{"compound": "P2O5", "space_group": "Fdd2", "measured": "P2O5 (amorphous): bulk modulus 25.3 GPa", "method": "r²SCAN", "bulk modulus [GPa]": 43}
{"compound": "La5InTe4", "space_group": "I4/m", "method": "GGA-PBEsol", "bulk modulus [GPa]": 58}
{"compound": "Ga2NiO4", "space_group": "Imma, No. 74", "method": "r²SCAN", "bulk modulus [GPa]": 213}
{"compound": "Bi3Sb2Te2", "space_group": "C2/m, No. 12", "method": "r2SCAN+rVV10", "bulk modulus [GPa]": 33}
{"compound": "BiTi2", "space_group": "I4/mmm, No. 139", "method": "r²SCAN", "bulk modulus [GPa]": 76}
{"compound": "Be2PN3", "space_group": "Cmc21", "method": "r2SCAN+rVV10", "bulk modulus [GPa]": 234}
{"compound": "C2SSc4", "space_group": "R-3m, No. 166", "method": "r²SCAN", "bulk modulus [GPa]": 98}
{"compound": "Co7Ir", "space_group": "Fm-3m", "method": "r²SCAN", "bulk modulus [GPa]": 212}
{"compound": "Cl5LaRb2", "space_group": "Pnma, No. 62", "method": "r²SCAN", "bulk modulus [GPa]": 19}
{"compound": "Ba2MoO6Sr", "space_group": "P21/c, No. 14", "method": "r²SCAN", "bulk modulus [GPa]": 111}
{"compound": "N8Sc5Ti3", "space_group": "R-3m, No. 166", "method": "r²SCAN", "bulk modulus [GPa]": 243}
{"compound": "tetragonal Cr2CuO4", "space_group": "I41/amd, No. 141", "measured": "bulk modulus 152 GPa (powder, 300 K, diamond-cell X-ray diffraction in helium)", "method": "r2SCAN+U", "bulk modulus [GPa]": 188}
{"compound": "CaGaP", "space_group": "Cmcm, No. 63", "method": "r²SCAN", "bulk modulus [GPa]": 64}
{"compound": "CaGeSe2", "space_group": "R-3m, No. 166", "method": "r2SCAN+rVV10", "bulk modulus [GPa]": 58}
{"compound": "AlCuSm", "space_group": "P-62m, No. 189", "method": "r²SCAN", "bulk modulus [GPa]": 81}
{"compound": "infinite-layer FeO2Sr", "method": "r²SCAN", "bulk modulus [GPa]": 119}
{"compound": "Co7W", "space_group": "P-6m2, No. 187", "method": "r²SCAN", "bulk modulus [GPa]": 231}
{"compound": "ScSeS", "space_group": "P-1", "method": "r2SCAN+rVV10", "bulk modulus [GPa]": 60}
{"compound": "CuRh2", "space_group": "P-3m1, No. 164", "method": "r²SCAN", "bulk modulus [GPa]": 235}
{"compound": "hexagonal MoSi2", "measured": "MoSi2 (tetragonal, I4/mmm): bulk modulus 191.8 GPa (sample density 5.991 g/cm3, about 96% dense)", "method": "r²SCAN", "bulk modulus [GPa]": 222}
{"compound": "Al2EuS4", "space_group": "Cccm, No. 66", "method": "r²SCAN", "bulk modulus [GPa]": 41}
{"compound": "lanthanum orthoferrite (FeLaO3)", "measured": "bulk modulus 175 GPa (powder, 110 K, high-pressure neutron diffraction to 6.4 GPa)", "method": "r²SCAN", "bulk modulus [GPa]": 175}
{"compound": "Fe13Pt3", "space_group": "Pm-3m", "method": "r²SCAN", "bulk modulus [GPa]": 194}
{"compound": "MgSiO3", "space_group": "P-1", "measured": "MgSiO3 (perovskite, Pnma): bulk modulus 260 GPa (isothermal, pressure derivative assumed 4.0, static compression)", "method": "r²SCAN", "bulk modulus [GPa]": 111}
{"compound": "Na3S8Sn4", "space_group": "C2/m, No. 12", "method": "r2SCAN+rVV10", "bulk modulus [GPa]": 47}
{"compound": "PdYZn", "space_group": "Pnma, No. 62", "method": "r²SCAN", "bulk modulus [GPa]": 97}
{"compound": "Ag2SiTe4Zn", "space_group": "I-42m, No. 121", "method": "r2SCAN+rVV10", "bulk modulus [GPa]": 50}
{"compound": "B2Ca3Ni6Ru", "space_group": "Cm, No. 8", "method": "r²SCAN", "bulk modulus [GPa]": 117}
{"compound": "NaSr3", "space_group": "Pm-3m", "method": "r²SCAN", "bulk modulus [GPa]": 11}
{"compound": "BaBiPd2", "space_group": "Pmmn, No. 59", "method": "r2SCAN+rVV10", "bulk modulus [GPa]": 49}
{"compound": "warwickite-type BGaMgO4", "method": "r2SCAN+rVV10", "bulk modulus [GPa]": 168}
{"compound": "YAlSe3", "space_group": "Pm", "method": "r2SCAN+rVV10", "bulk modulus [GPa]": 33}